| crystal | symmetry | case | experiment | theory | remark | result |
|---|---|---|---|---|---|---|
| cubic indium nitride | - | -1.6% isotropic strain within the (001) plane | unstrained InN (cubic, F-43m): density = 6.97 g/cm³ (X-ray) | r2SCAN | - | D<sub>calc</sub> 6.907 g/cm³; mean distance to the closest neighbouring atom 2.159 Å; d<sub>min</sub>(N–first shell) 2.159 Å; maximum first-shell N–neighbour separation r<sub>max</sub> 2.159 Å; strain perpendicular to the (001) plane 2.100 % |
| GeLi<sub>2</sub>MgSSe<sub>3</sub> | No. 1 | - | - | PET-OMAD-S (machine-learned potential) | - | enthalpy of formation -0.9 eV/atom |
| LaScO3 | P21/m | - | - | r2SCAN | - | wavenumber of the lowest-lying optical phonon at the Brillouin zone centre (negative if imaginary) 103.1 cm⁻¹; direction-averaged lattice contribution to the thermal conductivity at 300 K 5.851 W/m-K; average κ<sub>L</sub> at 300 K (isotopically pure) 5.853 W/m-K |
| kesterite Ag<sub>2</sub>Se<sub>4</sub>SiZn | - | - | - | PET-OMAD-S (machine-learned potential) | - | elastic tensor component C<sub>44</sub> 20.93 GPa; ν<sub>H</sub> 0.370; longitudinal sound velocity v<sub>l</sub> (polycrystalline) 3.865 km/s; polycrystalline transverse sound velocity 1.756 km/s; Debye temperature Θ<sub>D</sub> from the average sound velocity 205.8 K |
| Ti2Rh4SiGe | Cmmm | +0.75% biaxial strain in the (001) plane | - | HSE06 | - | mean density of states in a window of roughly ±0.2 eV centred on E<sub>F</sub> 0.111 states/eV per atom; elastic strain energy 2.504 meV/atom; mean in-plane normal stress in the tension-positive convention 3.889 GPa |
| HgMgN<sub>4</sub>Th<sub>2</sub> | No. 25 | - | - | PBEsol | - | wavenumber of the lowest-lying optical phonon at the Brillouin zone centre (negative if imaginary) 53.19 cm⁻¹ |
| NbPt<sub>2</sub>Zn | No. 123 | - | - | HSE06 | without LO-TO splitting | maximum zone-center phonon frequency (no LO-TO splitting) 232 cm⁻¹ |
| CuIr<sub>3</sub> | No. 65 | +1.2% [100] uniaxial strain | - | r2SCAN | - | wavenumber of the lowest-lying optical phonon at the Brillouin zone centre (negative if imaginary) 33.13 cm⁻¹ |
| Mg4Zn3O7 | I4/mmm | -1.5% biaxial strain in the (001) plane | - | PBEsol | - | wavenumber of the lowest-lying optical phonon at the Brillouin zone centre (negative if imaginary) 93.08 cm⁻¹; direction-averaged lattice contribution to the thermal conductivity at 300 K 12.43 W/m-K; κ<sub>L</sub> perpendicular to c at 300 K 15.23 W/m-K; average κ<sub>L</sub> at 300 K (isotopically pure) 12.84 W/m-K |
| Rb5NaO2Te | P4/mmm | - | - | LAK | - | directionally averaged hole effective mass (harmonic mean) 2.697 m₀ |
| LiAlO2 | I-42d | - | LiAlO2 (phase not stated): refractive index = 1.624 (at 589 nm, in the basal plane) | r2SCAN+D3(BJ) | - | wavenumber of the lowest-lying optical phonon at the Brillouin zone centre (negative if imaginary) 306.7 cm⁻¹; one-third of the trace of the high-frequency dielectric tensor 2.685; orientationally averaged refractive index in the long-wavelength limit 1.639; optical anisotropy Δn (n<sub>e</sub> − n<sub>o</sub>) 0.017 |
| magnesium hexafluorotitanate | No. 225 | - | - | MGGAC | doubtful | m<sub>e</sub>* 6.47 m₀ |
| Pb5Ge4Si3 | P3m1 | - | - | r2SCAN+SOC | - | mean density of states in a window of roughly ±0.4 eV centred on E<sub>F</sub> 0.282 states/eV per atom |
| Ca2SrO3 | P-3m1 | - | - | r2SCAN | - | elastic tensor component C<sub>13</sub> 61.80 GPa; elastic tensor component C<sub>33</sub> 202.7 GPa; elastic tensor component C<sub>44</sub> 76.39 GPa; ν<sub>H</sub> 0.226; longitudinal sound velocity v<sub>l</sub> (polycrystalline) 7.151 km/s; polycrystalline transverse sound velocity 4.256 km/s |
| NbZn | P4/mmm | - | - | optB88-vdW | - | mean density of states in a window of roughly ±0.2 eV centred on E<sub>F</sub> 0.507 states/eV per atom; average band velocity magnitude at E<sub>F</sub> 5.729 10⁵ m/s; polarization-averaged intraband plasma energy 5.705 eV; bare in-plane plasma frequency ω<sub>p</sub>,ab 6.550 eV; intraband plasma energy for polarisation parallel to the c axis 3.442 eV; direction-averaged resistivity scaling figure of merit (ρ<sub>0λ</sub>) 9.790 10⁻¹⁶ Ω m² |
| GaH<sub>4</sub>InNa<sub>2</sub> | No. 38 | +2.4% [001] uniaxial strain | - | PBEsol | without LO-TO splitting | maximum zone-center phonon frequency (no LO-TO splitting) 1610 cm⁻¹ |
| CoSiV | No. 216 | +2.4% isotropic strain within the (001) plane | - | LDA | - | elastic strain energy 17.07 meV/atom; mean in-plane normal stress in the tension-positive convention 8.893 GPa |
| 1T-HfTe2 | P-3m1 | - | - | LDA | - | mean density of states in a window of roughly ±0.2 eV centred on E<sub>F</sub> 0.317 states/eV per atom; average band velocity magnitude at E<sub>F</sub> 5.546 10⁵ m/s |
| HfInIr<sub>2</sub> | No. 139 | - | - | PET-OMAD-S (machine-learned potential) | without LO-TO splitting | maximum zone-center phonon frequency (no LO-TO splitting) 185 cm⁻¹ |
| Hg2MgSSe2 | P3m1 | - | - | PET-MAD-S 1.6 (machine-learned potential) | - | elastic tensor component C<sub>44</sub> 13.40 GPa; ν<sub>H</sub> 0.359; longitudinal sound velocity v<sub>l</sub> (polycrystalline) 3.353 km/s; polycrystalline transverse sound velocity 1.573 km/s; Debye temperature Θ<sub>D</sub> from the average sound velocity 174.9 K |
| IMnO<sub>2</sub>Sb | No. 11 | - | - | HSE06 | not the ground state; without LO-TO splitting | maximum zone-center phonon frequency (no LO-TO splitting) 589 cm⁻¹ |
| AgCsTe | No. 129 | - | - | PET-OMAD-S (machine-learned potential) | - | G<sub>VRH</sub> 9.25 GPa; Young's modulus (Voigt–Reuss–Hill average) 23.91 GPa; elastic tensor component C<sub>11</sub> 40.32 GPa; elastic tensor component C<sub>12</sub> 8.71 GPa; elastic tensor component C<sub>13</sub> 12.48 GPa; elastic tensor component C<sub>33</sub> 26.22 GPa |
| ordered Ta<sub>0.5</sub>Nb<sub>0.5</sub>W<sub>5</sub> | No. 2 | - | - | SevenNet-0 (machine-learned potential) | - | polycrystalline transverse sound velocity 1.359 km/s; Debye temperature Θ<sub>D</sub> from the average sound velocity 181.2 K |
| Al<sub>5</sub>As<sub>2</sub>P<sub>2</sub>Sb | No. 119 | in the unit cell of Ga<sub>5</sub>P<sub>2</sub>As<sub>2</sub>Sb | - | B3LYP | - | theoretical minimum direct band gap 2.277 eV |
| Mg2Cd2HgTe5 | Imm2 | -1.6% biaxial strain in the (100) plane | - | MACE-MPA-0 (machine-learned potential) | - | cell volume per atom 35 Å³/atom |
| C<sub>2</sub>PSbTi<sub>4</sub> | No. 187 | - | - | PBEsol | - | mean density of states in a window of roughly ±0.2 eV centred on E<sub>F</sub> 0.487 states/eV per atom; G<sub>VRH</sub> 98.64 GPa; Young's modulus (Voigt–Reuss–Hill average) 248.1 GPa; elastic tensor component C<sub>11</sub> 272.3 GPa; elastic tensor component C<sub>12</sub> 124.1 GPa; elastic tensor component C<sub>13</sub> 107.4 GPa |
| chalcopyrite zinc germanium nitride | - | - | ZnGeN2 (Pna21): highest zone-centre phonon = 785.9 cm⁻¹ (single crystal, polarized micro-Raman) | PBEsol | without LO-TO splitting | maximum zone-center phonon frequency (no LO-TO splitting) 746 cm⁻¹ |
| TiCo2Ga | Fm-3m | +4.5% biaxial strain in the (001) plane | - | HSE06 | doubtful | mean density of states in a window of roughly ±0.2 eV centred on E<sub>F</sub> 0.463 states/eV per atom; spin polarization near the Fermi level -14.06 %; largest local magnetic moment (spin contribution) 1.450 μB |
| GeO<sub>8</sub>Ti<sub>2</sub>Zr | No. 47 | - | - | rigid-ion Morse (force field) | doubtful: the cell and its end members may not have kept one structure | mixing energy relative to Zr<sub>3</sub>GeO<sub>8</sub> and Ti<sub>3</sub>GeO<sub>8</sub> in the Pmmm structure 23.29 meV/atom |
| CaLaS<sub>2</sub> | No. 166 | - | - | LDA | - | mean density of states in a window of roughly ±0.2 eV centred on E<sub>F</sub> 0.377 states/eV per atom; average band velocity magnitude at E<sub>F</sub> 5.799 10⁵ m/s |
| Fe<sub>2</sub>GaNi inverse Heusler alloy | - | - | - | PET-OMat-S (machine-learned potential) | - | B<sub>0</sub> 165 GPa |
| Co<sub>2</sub>Si<sub>3</sub>W | No. 115 | - | - | PBEsol | - | cell volume per atom 13 Å³/atom |